DFT results

Compound, Space group, System, Method, Result, measured
rock-salt HfN, Fm-3m, -, revPBE, volume 11.8 Å³ per atom, volume 11.53 Å³/atom (diffraction)
rhombohedral Mn2Co4SiSb, R-3m, -, DFT-LDA, volume 11.5 Å³ per atom, -
rhombohedral CuTaO3, R-3c, 4 GPa, DFT-LDA, computed band gap 0.80 eV, "CuTaO3 (R-3c) at ambient pressure: band gap 2.23 eV (powder, diffuse reflectance)"
rhombohedral ZrSSe, R3m, -, DFT-LDA, volume 22.2 Å³ per atom, -